## LiAgCS3 [Cc]
revPBE results
calculated smallest direct gap: 1.490 eV

## Al1 Ga2 N3 [P3m1, no. 156], (0001) biaxial strain, ε = +1%
HSE06@PBE results
calculated smallest direct gap: 3.368 eV
measured: Al1 Ga2 N3 (alloy, P63mc): band gap 4.09 eV (film, photoluminescence peak)